Calculated properties

With LDA, we obtain for Si_Al in Ta3AlC2 MAX phase (1-in-8 replacement) a cell length a of 3.067 Å, a lattice parameter c of 18.89 Å, an average distance from the dopant site to its 12 nearest neighbors of 2.918 Å and a volume change per atom of -0.453 %.
Calculations on Zr3Ag in P4/mmm (-1% biaxial strain in the (001) plane) with PBEsol yield a cell length a of 4.301 Å and a lattice parameter c of 4.401 Å. In the lab, unstrained Zr3Ag (P4/mmm) shows a = 4.566, c = 3.986 Å (diffraction).
Calculations on W2S3Te in R3m with PBE+D3(BJ) yield a cell length a of 3.235 Å and a lattice parameter c of 37.54 Å.
Calculations on RbCuTe in P4/nmm (+1% biaxial strain in the (001) plane) with PBE yield a cell length a of 4.769 Å and a lattice parameter c of 8.065 Å.
With r2SCAN, we obtain for defect chalcopyrite cadmium selenogallate a cell length a of 5.814 Å, a lattice parameter c of 10.81 Å, a density ρ of 5.158 g/cm3, a mean nearest-neighbor separation of 2.455 Å and a Ga–neighbour distance averaged over the 4 closest atoms of 2.422 Å. In experiments on CdGa2Se4 (I-4), a = 5.73, c = 10.7 Å (defect chalcopyrite, 298 K) and the density is 5.326 g/cm³ (X-ray diffraction).
With PBE, we obtain for SnPbSi4Ge6 in Pm a cell length a of 5.848 Å, a length of lattice vector b of 4.122 Å and a lattice parameter c of 12.35 Å.
Calculations on Ag substituting for Zn (next to 3 Se and 1 Te) in Zn2SeTe in P3m1 (1 in 18) with PBEsol yield a cell length a of 4.123 Å, a lattice parameter c of 6.854 Å, an average distance from the dopant site to its 4 nearest neighbors of 2.627 Å and a volume change per atom of 0.327 %.
With rev-vdW-DF2, we obtain for Ge2SSe in Pmc21 a cell length a of 3.786 Å, a length of lattice vector b of 4.352 Å, a lattice parameter c of 10.78 Å, a density ρ of 4.793 g/cm3, a mean nearest-neighbor separation of 2.487 Å and an average layer spacing d_avg of 5.388 Å.
With r2SCAN+D3(BJ), we obtain for 1T-titanium(IV) selenide a cell length a of 3.534 Å and a lattice parameter c of 6.048 Å. Experiment gives it a = 3.54, c = 5.99 Å (CdI2 type (C6)).
With PBEsol, we obtain for As_S in a sheet of ordered In0.5Ga0.5S0.5Se0.5 (1-in-9 replacement) a cell length a of 3.802 Å, a distance between the outermost atomic planes of 5.077 Å, an average distance from the dopant site to its 3 nearest neighbors of 2.457 Å and an areal strain based on area per atom of 1.374 %.
Calculations on Zn substituting for Bi (4-fold site) in a sheet of Bi2OS2 (1 in 8) with PBEsol yield a cell length a of 3.876 Å, a distance between the outermost atomic planes of 11.39 Å, an average distance from the dopant site to its 4 nearest neighbors of 2.075 Å and an areal strain based on area per atom of -1.996 %.
Calculations on cuprite-type Ag2O in Pn-3m with LDA yield a cell length a of 4.637 Å. In experiments on it, a = 4.73 Å (cuprite type).
Calculations on In substituting for Ge in GeSi2O6 in C2 (1 in 4) with PBE yield a cell length a of 9.066 Å, a length of lattice vector b of 4.987 Å, a lattice parameter c of 5.632 Å, an average distance from the dopant site to its 4 nearest neighbors of 2.029 Å and a volume change per atom of 3.760 %.
With r2SCAN, we obtain for Ta_Th in ThSc3As4 in Pm-3m (1-in-4 replacement) a cell length a of 5.602 Å, an average distance from the dopant site to its 6 nearest neighbors of 2.666 Å and a volume change per atom of -4.069 %.
Calculations on PdAuSn8 in C222 with PBEsol yield a cell length a of 6.501 Å, a length of lattice vector b of 11.58 Å, a lattice parameter c of 6.432 Å, a density ρ of 8.594 g/cm3, a mean nearest-neighbor separation of 2.796 Å and a minimum interatomic distance of 2.788 Å.
Calculations on Al_Ge in ordered Ge0.5Si0.5O2 in C2221 (1-in-4 replacement) with PBEsol yield a cell length a of 7.193 Å, a length of lattice vector b of 7.204 Å, a lattice parameter c of 7.016 Å, an average distance from the dopant site to its 4 nearest neighbors of 1.744 Å and a volume change per atom of 3.513 %.